DFT results

[DFT-r2SCAN] Au4 Ga1 (No. 121): cell length a = 5.859 Å, c lattice constant = 5.505 Å, calculated density = 15.07 g cm⁻³, average nearest-neighbour interatomic distance = 2.577 Å
[DFT-r2SCAN] Cl6 Cr1 Mg1 Rb1 (No. 149), spins alternating (0001) planes: cell length a = 6.294 Å, c lattice constant = 7.385 Å, calculated density = 2.454 g cm⁻³, average nearest-neighbour interatomic distance = 2.476 Å
[DFT-PBEsol] Fe2Pt3Ni2 (Cm), -2% biaxial strain in the (010) plane: cell length a = 8.526 Å, b lattice parameter = 2.723 Å, c lattice constant = 7.630 Å, calculated density = 15.32 g cm⁻³, average nearest-neighbour interatomic distance = 2.502 Å, distance from iron to the closest atom in its first coordination shell = 2.420 Å
[DFT-r2SCAN] SnGe5 (Cm), at 2 GPa: cell length a = 15.18 Å, b lattice parameter = 4.061 Å, c lattice constant = 9.723 Å, calculated density = 5.552 g cm⁻³, average nearest-neighbour interatomic distance = 2.464 Å, distance from germanium to the closest atom in its first coordination shell = 2.412 Å
[DFT-r2SCAN] Ga1 Sn1 Ti4 (No. 187): cell length a = 4.625 Å, c lattice constant = 5.554 Å, calculated density = 6.130 g cm⁻³, average nearest-neighbour interatomic distance = 2.692 Å
[DFT-PBEsol] Ba2 Fe1 O6 Ta1 (No. 225), spins parallel: cell length a = 8.077 Å, calculated density = 7.656 g cm⁻³, average nearest-neighbour interatomic distance = 2.172 Å
[DFT-r2SCAN] Cu4 In4 S1 Se7 (No. 44), -2.4% uniaxial strain along [010]: cell length a = 8.189 Å, b lattice parameter = 8.006 Å, c lattice constant = 11.68 Å, calculated density = 5.632 g cm⁻³, average nearest-neighbour interatomic distance = 2.424 Å, distance from indium to the closest atom in its first coordination shell = 2.532 Å
[DFT-r2SCAN] Zr2Zn3Al3 (Pmmm), -1.5% biaxial strain in the (100) plane: cell length a = 4.086 Å, b lattice parameter = 4.016 Å, c lattice constant = 7.924 Å, calculated density = 5.869 g cm⁻³, average nearest-neighbour interatomic distance = 2.817 Å, distance from zinc to the closest atom in its first coordination shell = 2.811 Å
[HSE06+D3] α-HgS: cell length a = 4.279 Å, c lattice constant = 9.617 Å, calculated density = 7.599 g cm⁻³, average nearest-neighbour interatomic distance = 2.366 Å, distance from mercury to the closest atom in its first coordination shell = 2.366 Å, largest Hg–ligand distance in the first coordination shell = 2.366 Å; vs measured: a = 4.149, c = 9.495 Å (cinnabar, 298 K, X-ray diffraction), density = 8.09 g/cm³ (cinnabar)
[r2SCAN+D3(BJ)] C8H18N2Te4 (C2/m), +1.5% biaxial strain in the (100) plane: cell length a = 15.66 Å, b lattice parameter = 7.591 Å, c lattice constant = 7.524 Å, calculated density = 2.427 g cm⁻³, average nearest-neighbour interatomic distance = 1.229 Å, distance from hydrogen to the closest atom in its first coordination shell = 1.054 Å
[HSE06+D3] Ga1 In1 S1 Se1 (No. 160): cell length a = 3.800 Å, c lattice constant = 49.59 Å, calculated density = 4.748 g cm⁻³, average nearest-neighbour interatomic distance = 2.489 Å, distance from gallium to the closest atom in its first coordination shell = 2.398 Å, largest Ga–ligand distance in the first coordination shell = 2.630 Å
[DFT-r2SCAN] B5N3As2 (Cm), +1% biaxial strain in the (001) plane: cell length a = 9.649 Å, b lattice parameter = 2.936 Å, c lattice constant = 7.166 Å, calculated density = 4.628 g cm⁻³, average nearest-neighbour interatomic distance = 1.680 Å, distance from arsenic to the closest atom in its first coordination shell = 1.969 Å
[DFT-r2SCAN] Co1 Ge1 Ni1 Si1 (No. 6): cell length a = 5.163 Å, b lattice parameter = 3.285 Å, c lattice constant = 5.837 Å, calculated density = 7.326 g cm⁻³, average nearest-neighbour interatomic distance = 2.283 Å, angle β between the conventional lattice vectors a and c = 90.13 °
[DFT-r2SCAN] Ba1 Se3 Y2 (No. 164), C2/m order: cell length a = 4.209 Å, c lattice constant = 10.65 Å, calculated density = 5.610 g cm⁻³, average nearest-neighbour interatomic distance = 2.961 Å
[DFT-r2SCAN] Cu1 In5 Pd4 (No. 156): cell length a = 3.228 Å, c lattice constant = 20.72 Å, calculated density = 9.443 g cm⁻³, average nearest-neighbour interatomic distance = 2.719 Å, distance from indium to the closest atom in its first coordination shell = 2.698 Å, largest In–ligand distance in the first coordination shell = 2.782 Å
[DFT-HSE06] Cu2 K1 P2 Rb3 (No. 6): cell length a = 6.252 Å, b lattice parameter = 5.997 Å, c lattice constant = 6.489 Å, calculated density = 3.473 g cm⁻³, average nearest-neighbour interatomic distance = 2.846 Å, angle β between the conventional lattice vectors a and c = 107.8 °
[DFT-r2SCAN] O6 Pb2 Sn1 Ti1 (No. 123): cell length a = 4.021 Å, c lattice constant = 7.995 Å, calculated density = 8.696 g cm⁻³, average nearest-neighbour interatomic distance = 2.140 Å
[DFT-PBEsol] Fe5Pt4Ni (Pmmm), +3.6% biaxial strain in the (001) plane: cell length a = 2.759 Å, b lattice parameter = 3.808 Å, c lattice constant = 12.98 Å, calculated density = 13.61 g cm⁻³, average nearest-neighbour interatomic distance = 2.554 Å, distance from nickel to the closest atom in its first coordination shell = 2.495 Å
[DFT-r2SCAN] Mn3 Pt7 (No. 12), spins ferromagnetic: cell length a = 14.21 Å, b lattice parameter = 3.928 Å, c lattice constant = 5.509 Å, calculated density = 16.91 g cm⁻³, average nearest-neighbour interatomic distance = 2.729 Å, angle β between the conventional lattice vectors a and c = 102.2 °
[HSE06+D3] C7H4BrNO (P21): cell length a = 3.903 Å, b lattice parameter = 9.561 Å, c lattice constant = 9.108 Å, calculated density = 1.959 g cm⁻³, average nearest-neighbour interatomic distance = 1.231 Å, angle β between the conventional lattice vectors a and c = 98.99 °; vs measured: a = 3.826, b = 9.615, c = 8.996 Å (single crystal, 100 K, single-crystal diffraction, on the paper's own axes)
[DFT-r2SCAN] Ti4CN3 (Cmmm): cell length a = 6.028 Å, b lattice parameter = 8.531 Å, c lattice constant = 3.011 Å, calculated density = 5.266 g cm⁻³, average nearest-neighbour interatomic distance = 2.121 Å
[rVV10] Ta3ReS6Se2 (Imm2): cell length a = 3.341 Å, b lattice parameter = 25.07 Å, c lattice constant = 5.780 Å, calculated density = 7.404 g cm⁻³, average nearest-neighbour interatomic distance = 2.489 Å
[DFT-r2SCAN] Mg1 O4 V2 (No. 141), at 10 GPa: cell length a = 5.762 Å, c lattice constant = 8.452 Å, calculated density = 4.501 g cm⁻³, average nearest-neighbour interatomic distance = 1.929 Å, distance from oxygen to the closest atom in its first coordination shell = 1.908 Å, largest O–ligand distance in the first coordination shell = 2.022 Å; vs measured: Mg1 O4 V2 (spinel, Fd-3m) at ambient pressure: density = 4.246 g/cm³ (X-ray density)
[DFT-r2SCAN] ordered SnS₀.₂Te₀.₈ (No. 44), +3% biaxial strain in the (100) plane: cell length a = 4.330 Å, b lattice parameter = 32.25 Å, c lattice constant = 4.735 Å, calculated density = 5.705 g cm⁻³, average nearest-neighbour interatomic distance = 2.943 Å, distance from tin to the closest atom in its first coordination shell = 2.714 Å
[DFT-r2SCAN] Al4 Ni1 Rh2 (No. 166), -1.5% biaxial strain in the (0001) plane: cell length a = 4.080 Å, c lattice constant = 20.27 Å, calculated density = 6.352 g cm⁻³, average nearest-neighbour interatomic distance = 2.481 Å, distance from aluminum to the closest atom in its first coordination shell = 2.436 Å, largest Al–ligand distance in the first coordination shell = 3.041 Å
[DFT-r2SCAN] Al1 As2 B1 (No. 8): cell length a = 12.88 Å, b lattice parameter = 7.473 Å, c lattice constant = 6.408 Å, calculated density = 4.272 g cm⁻³, average nearest-neighbour interatomic distance = 2.196 Å, angle β between the conventional lattice vectors a and c = 108.9 °
[HSE06+D3] Xe (Im-3m): cell length a = 5.262 Å, calculated density = 2.993 g cm⁻³, average nearest-neighbour interatomic distance = 4.557 Å, distance from xenon to the closest atom in its first coordination shell = 4.557 Å, largest Xe–ligand distance in the first coordination shell = 4.557 Å; vs measured: Xe (solid, Fm-3m): density = 3.6 g/cm³
[DFT-r2SCAN] Pb3 Se2 Te2 Zn1 (No. 166): cell length a = 4.327 Å, c lattice constant = 42.99 Å, calculated density = 7.860 g cm⁻³, average nearest-neighbour interatomic distance = 3.035 Å
[DFT-HSE06] Mg2Pb3S3Se2 (Imm2), at 4 GPa: cell length a = 3.942 Å, b lattice parameter = 5.729 Å, c lattice constant = 20.21 Å, calculated density = 6.726 g cm⁻³, average nearest-neighbour interatomic distance = 2.713 Å, distance from selenium to the closest atom in its first coordination shell = 2.803 Å
[DFT-r2SCAN] Al1 O4 W1 (No. 65): cell length a = 6.342 Å, b lattice parameter = 6.645 Å, c lattice constant = 2.829 Å, calculated density = 7.655 g cm⁻³, average nearest-neighbour interatomic distance = 1.896 Å; vs measured: Al1 O4 W1 (C2/m): density = 7.69 g/cm³ (single crystal)
[DFT-HSE06] ScO2 (C2/m), +1.2% biaxial strain in the (001) plane: cell length a = 6.631 Å, b lattice parameter = 3.404 Å, c lattice constant = 5.675 Å, calculated density = 4.010 g cm⁻³, average nearest-neighbour interatomic distance = 1.874 Å, distance from oxygen to the closest atom in its first coordination shell = 1.427 Å
[DFT-r2SCAN] MnPtZn2 (I4/mmm), at 3 GPa: cell length a = 3.893 Å, c lattice constant = 7.281 Å, calculated density = 11.46 g cm⁻³, average nearest-neighbour interatomic distance = 2.665 Å, avg. NN distance at the Pt site (12 neighbors) = 2.694 Å